{"formula": "Br2Cs2I4Th", "sg": "I4/mmm, No. 139", "xc": "PET-OMat-S (machine-learned potential)", "remark": "doubtful: the cell and its end members may not have kept one structure", "energy of mixing ΔE_mix (reference states: Cs2ThI6 and Cs2ThBr6, both in space group Fm-3m) [meV/atom]": -0.298}
{"formula": "As2GaIn", "sg": "Pmc2_1, No. 26", "case": "(110) surface plane, 10.7 Å thick layer", "xc": "LAK", "remark": "doubtful: it includes the strain energy of another functional's geometry", "surface energy γ [J/m2]": 0.53}
{"formula": "N4Ta2Zn", "sg": "Fd-3m, No. 227", "case": "neutral vacant Ta site, 28 atoms per supercell, pure elements as reference", "xc": "r²SCAN", "formation energy E_f [eV]": 11.68}
{"formula": "CaO8SrY4", "sg": "F-43m, No. 216", "xc": "r²SCAN", "hole effective mass (harmonic mean over directions) [m_e]": 1.618, "Hill shear modulus [GPa]": 44.44, "VRH Young's modulus [GPa]": 118.5, "energy of mixing ΔE_mix (reference states: SrY2O4 and CaY2O4, both in space group Fd-3m) [meV/atom]": 2.292, "Voigt-Reuss-Hill Poisson ratio ν_VRH": 0.333, "polycrystalline P-wave velocity [km/s]": 6.322}
{"formula": "AlGaN2PSc", "sg": "Cm, No. 8", "xc": "PET-OMAD-S (machine-learned potential)", "ΔHf [eV per atom]": -0.86}
{"formula": "Al6CoRh2Ru3", "sg": "Cmmm, No. 65", "case": "Ni atom occupying a Co lattice site, site fraction 1/4", "xc": "MACE-MPA-0 (machine-learned potential)", "energy of substitution [eV]": -0.29}
{"formula": "Al6Ga4HfTi", "sg": "I-42m, No. 121", "xc": "r2SCAN+D3(BJ)-ATM", "remark": "doubtful: the cell and its end members may not have kept one structure", "energy of mixing ΔE_mix (reference states: HfGa2Al3 and TiGa2Al3, both in space group P-4m2) [meV/atom]": 6.424}
{"formula": "Al2Cu3Y", "sg": "Cmcm, No. 63", "case": "neutral Y antisite on the Al site, 24 atoms per supercell, pure elements as reference", "xc": "HSE", "remark": "doubtful: it includes the strain energy of another functional's geometry", "formation energy E_f [eV]": 2.51}
{"formula": "CdSSeZn", "sg": "P-4m2, No. 115", "xc": "GW (G0W0@HSE06)", "calculated largest gap near EF [eV]": 2.289, "calculated E_gap (HOMO-LUMO) [eV]": 2.289, "experiment": "Cd0.5Zn0.5S0.5Se0.5 (wurtzite, P63mc): band gap 2.45 eV (film, 300 K, optical transmission)"}
{"formula": "HfMg2Pt3", "sg": "P-3m1, No. 164", "xc": "r2SCAN-L", "density of electronic states g(E) within roughly 0.4 eV on either side of the Fermi level [states/eV per atom]": 0.454}
{"formula": "AlAs2Hf6", "sg": "P-62m, No. 189", "case": "(10-10) surface plane, 6.3 Å thick layer", "xc": "r²SCAN", "work function [eV]": 3.83}
{"formula": "Pd2Pt9V", "sg": "P4/mmm, No. 123", "xc": "r²SCAN", "remark": "doubtful: a missing or small moment may come from starting with too little spin, or none", "unit-cell edge length a [angstrom]": 3.912, "c [angstrom]": 11.74}